Calculated properties

Q: What does DFT (PBE) give for trigonal CdZnSSe [No. 156]?
A: The bulk modulus is 52 GPa.

Task: estimate the DFT (PBEsol) result for trigonal Ga3P2As [No. 156].
Answer: density 4.580 g/cm³, mean distance to the nearest neighbour 2.367 Å, lattice constant a 3.896 Å, lattice constant c 9.544 Å and mean distance from the Ga site to its 4 nearest neighbours 2.386 Å

Task: estimate the PET-OMAD-S (machine-learned potential) result for orthorhombic CdHgMg2Se4 [No. 25].
Answer: energy of formation -0.79 eV/atom

Q: What does DFT (PBEsol) give for orthorhombic TiCo2NiSi2 [No. 31]?
A: The calculated band gap is 0.00 eV.

Task: estimate the PET-OMat-S (machine-learned potential) result for tetragonal Ti6AgAu [No. 123] (P4/mmm atomic arrangement with 67% mixed pairs).
Answer: energy relative to the Fm-3m order 0.121 meV/atom

Task: estimate the GFN1-xTB (tight binding) result for Sn5Si7 [Cm] (-1% biaxial strain in the (001) plane).
Answer: energy relative to the unstrained cell 1.829 meV/atom and mean in-plane stress, positive in tension -1.035 GPa

Q: What does DFT (PBEsol) give for orthorhombic P2O5 [No. 43]?
A: The volume is 12.9 Å³/atom.
In the lab, it shows a volume of 12.45 Å³/atom (diffraction).

Q: What does LAK give for monoclinic PtPdTe2Se2 [No. 6] (+2.4% [010] uniaxial strain, lateral dimensions fixed)?
A: The density of states within about 0.2 eV of the Fermi level is 0.352 states/eV per atom.